PBEsol predicts that a Se substitutional on Br (5-fold site) in orthorhombic MnLi2Br4 (space group Cmmm) (1 in 16) has a total magnetization of the cell of 19 Bohr magnetons and a maximum local spin moment of 4.467 Bohr magnetons.
r²SCAN predicts that a slab model of the (110) surface of Sn2Ca2AsP (about 12 Å thick, with Ba for the outermost Ca) has a work function Φ of 2.87 eV.
MS-B86bl predicts that manganese aluminum boride MAB phase (space group Cmmm) has an electronic DOS in a window of about ±0.4 eV centered on the Fermi energy of 0.431 states/eV per atom, a spin polarization near EF of -1.06 % and a maximum local spin moment of 0.210 Bohr magnetons. As measured, Mn2AlB2 (Cmmm) has an ordered moment of 0.71 μB (for Mn, 1.6 K, neutron powder diffraction).
HSE06 predicts that triclinic Cd4Rb4O2Se3S (space group P1) has a Rb2Cd2OSe2–Rb2Cd2OS2 mixing energy (C2/m endmembers as reference) of 1.395 meV per atom.
r2SCAN+SOC gives tetragonal BiAg8Ca2Sb (space group P-4m2) a calculated band gap Eg of 0.00 eV.
r2SCAN+D3(BJ) gives the orthorhombic Hg2Cd3Te5(100) surface (space group Imm2) (6.9 Å film) (remark: doubtful: it includes the strain energy of another functional's geometry) a surface energy per unit area of 0.34 J/m².
r2SCAN+D3(BJ) gives a Sb substitutional on Se (site 2 of 3) in hexagonal W3TaS2Se6 (space group P-6m2) (4.17% Sb) an electronic DOS in a window of about ±0.4 eV centered on the Fermi energy of 0.285 states/eV per atom.
HSE12 predicts that rhombohedral Zn5SSe3Te (space group R3m) has a calculated smallest valence-to-conduction band gap at the same k-point of 1.601 eV.
BEEF-vdW predicts that La6Sn2Te3S (space group P-1) has an electronic DOS in a window of about ±0.4 eV centered on the Fermi energy of 0.535 states/eV per atom.
r2SCAN+D3(BJ) gives trigonal Sc3C2 (space group P-3m1) an electronic DOS in a window of about ±0.4 eV centered on the Fermi energy of 0.372 states/eV per atom.
LDA gives InPO4 (space group I-4) a calculated band gap Eg of 3.32 eV. When InPO4 (orthorhombic, Cmcm) is measured, the band gap is 4.5 eV.
HSEsol predicts that rhombohedral AlAgMo3Nb3 (space group R3) has an electronic DOS in a window of about ±0.4 eV centered on the Fermi energy of 0.775 states/eV per atom.
DD-r2SCANH predicts that orthorhombic GaInSe2 (space group Pmma) has a calculated widest DOS gap near the Fermi level EF of 1.811 eV and a calculated energy gap between occupied and unoccupied states of 1.811 eV.
HISS+SOC gives the orthorhombic HgCd2O3(010) surface (space group Imm2) (21.7 Å film) (remark: doubtful: it includes the strain energy of another functional's geometry) a surface energy per unit area of 0.83 J/m².
HISS predicts that the orthorhombic Cu5Ge(100) surface (space group Cmmm) (5.5 Å film) (remark: doubtful) has an electronic DOS in a window of about ±0.2 eV centered on the Fermi energy of 0.361 states/eV per atom.
PET-OMat-S (machine-learned potential) gives trigonal NaRbTeBr6 (space group P312) (remark: without LO-TO splitting) a highest optical phonon frequency at Γ of 191 cm-1.
PET-MAD-S 1.6 (machine-learned potential) predicts that the hexagonal Mo3BaTe3(0001) surface (space group P6_3/m) (9.1 Å film) has a surface energy per unit area of 0.84 J/m².
r²SCAN gives the trigonal CuAcTeO6(11-20) surface (space group P312) (5.2 Å film) a mean nearest-neighbour distance of 1.876 Å, a vertical distance between the film's topmost and bottommost nuclei of 4.641 Å and a minimum interatomic distance of 1.760 Å.
r²SCAN predicts that the (110) surface of Cs2AgRhF6 (space group Fm-3m) (12.4 Å film) has a valence band maximum below the vacuum level of 5.38 eV.
HSE06 predicts that the tetragonal Zn2IrTa(100) surface (space group I-4m2) (4.2 Å film) (remark: doubtful: it includes the strain energy of another functional's geometry) has a surface energy per unit area of 1.87 J/m².
HSE06 gives monoclinic TiZn2Cu4GeS8 (space group Pm) a median optical excitation energy of 6.186 eV and a Cu2ZnTiS4–Cu2ZnGeS4 mixing energy (Pmn21 endmembers as reference) of 0.846 meV per atom.
PBEsol gives orthorhombic BiCa4AsO (space group Cmcm) an atomic volume of 24.1 A^3/atom.
PBEsol predicts that a Pb substitutional on Li in monoclinic lithium triniobate (LiNb3O8) (space group Cm) (1 in 4) has a substitution energy of 3.02 eV.
LDA gives the (100) surface of Rb2HOBr (space group P21/m) (13.1 Å film) a calculated band gap Eg of 2.87 eV.